First-principles data

formula  space group  system  method  remark  result  lab value
(010)-oriented Sn2Ge3SeTe4 surface  #44  film thickness 12.0 Å  DFT-HSE06  -  calculated direct band gap 0.385 eV  -
Pb2AuI7  P-1  -  DFT-PBEsol  -  cell volume per atom 37.9 Å³/atom  -
hexagonal Mn3Ge  P63/mmc  -  DFT-r2SCAN  -  density of electronic states g(E) within roughly 0.4 eV on either side of the Fermi level 0.694 states/eV per atom; spin polarization around the Fermi energy -28.21 %; highest spin magnetic moment among all atomic sites 3.544 μB  ordered moment = 2.2 μB (hexagonal, breathing kagome, for Mn, 10 K, polarized neutron diffraction)
CdHg3SeTe3  #160  Br-on-Se substitution (BrSe), 1/4 substitution  DFT-HSE06  doubtful: it includes the strain energy of another functional's geometry  substitution energy -0.25 eV  -
(101)-oriented Sc4ZrCu5 surface  #123  film thickness 12.6 Å  DFT-r2SCAN  -  vacuum work function 3.59 eV  -
Ta2Mo3  P4/mmm  -  DFT-r2SCAN  -  density of electronic states g(E) within roughly 0.4 eV on either side of the Fermi level 0.602 states/eV per atom  -
Hf6Sn2Ge  -  (10-10)-oriented film, thickness ≈ 13 Å, indices referred to the ordered cell, In substituted for the outermost Sn  DFT-PBEsol  -  density of electronic states g(E) within roughly 0.2 eV on either side of the Fermi level 1.024 states/eV per atom  -
dolomite-type MnB2SnO6  -  neutral H in an interstitial position (H_{i}), calculated in a cell of 40 atoms  RS-DDH  doubtful  calculated largest Eg near the Fermi energy 2.097 eV  -